At the MACE-MPA-0+D3(BJ) (machine-learned potential) level, InLiO2 in I41/amd (biaxially strained by -3% in the (001) plane) shows a cell volume per atom of 11 Å3/atom. According to PBE, Hf2GeSiO8 in I-4 has a cell volume per atom of 10 Å3/atom. At the BLYP level, tetragonal TiBaO3 in P4mm (biaxially strained by +1% in the (110) plane) (remark: doubtful: it relaxed to a cell whose proportions differ from the given one's by over 8%) shows a cell volume per atom of 15 Å3/atom. Measurements on unstrained TiBaO3 (P4mm) find a volume of 12.86 Å³/atom (diffraction). According to PBE, Mn2LaSi2 in I4/mmm (+3% strain applied along the [110] axis) has a cell volume per atom of 17 Å3/atom. In the lab, unstrained Mn2LaSi2 (I4/mmm) shows a volume of 18.03 Å³/atom (diffraction). At the PBEsol level, Ag8Rb2Te3Se3 in Pmm2 shows a cell volume per atom of 25 Å3/atom. According to PBE, InLiTe2 in R3m (biaxially strained by +2% in the (0001) plane) has a cell volume per atom of 35 Å3/atom. According to PBEsol, alpha-V2O5 in Pmmn has a cell volume per atom of 13 Å3/atom. Experimentally, V2O5 (Pmmn) has a volume of 12.91 Å³/atom (diffraction). At the PBE level, GeSb2Te4 in I-4m2 shows a cell volume per atom of 32 Å3/atom. At the PET-OMAD-S (machine-learned potential) level, L11 CuPt (under 6 GPa pressure) shows a cell volume per atom of 13 Å3/atom. According to r2SCAN+D3(BJ), CdK2F2Cl2 in P4/mmm has a cell volume per atom of 25 Å3/atom. At the PBEsol level, Nb3CN2 in P-3m1 shows a cell volume per atom of 11 Å3/atom. At the PBE+D3 level, In4Se3S in P3m1 shows a cell volume per atom of 29 Å3/atom. At the PBEsol level, TiHfLaKO6 in F-43m shows a cell volume per atom of 13 Å3/atom. According to PBE, Sr6SiGeO2 in Pmma (+0.8% biaxial strain in the (001) plane) has a cell volume per atom of 27 Å3/atom. At the PBEsol level, L10 FeNi in P4/mmm shows a cell volume per atom of 11 Å3/atom. In the lab, it shows a volume of 11.49 Å³/atom (diffraction). According to GFN1-xTB (tight binding), Ge2C3 in R-3m (under 1.5 GPa pressure) has a cell volume per atom of 11 Å3/atom. According to PET-OMat-S+D3(BJ) (machine-learned potential), Al4CdZnSe8 in C2 has a cell volume per atom of 24 Å3/atom. At the PBEsol level, GeSi2N4 in Pm shows a cell volume per atom of 11 Å3/atom. According to PET-OMat-S (machine-learned potential), Ni3HfSi3Ge in Pm has a cell volume per atom of 14 Å3/atom. According to optB88-vdW, wurtzite InN has a cell volume per atom of 16 Å3/atom. When it is measured, the volume is 15.39 Å³/atom (diffraction). At the PBEsol level, pyrite FeS2 in Pa-3 shows a cell volume per atom of 13 Å3/atom. In experiments on it, the volume is 13.25 Å³/atom (295 K, diffraction). At the PET-MAD-S 1.6 (machine-learned potential) level, TiZrBa2O6 in P4/mmm (+3% strain applied along the [110] axis) shows a cell volume per atom of 14 Å3/atom. According to CHGNet 0.3.0 (machine-learned potential), hexagonal MoP has a cell volume per atom of 15 Å3/atom. Measurements on it find a volume of 14.35 Å³/atom (diffraction). According to MACE-MPA-0 (machine-learned potential), Ga3Al5Au4 in P-42m (ordered, space group P-42m, 42% unlike pairs) has a cell volume per atom of 19 Å3/atom.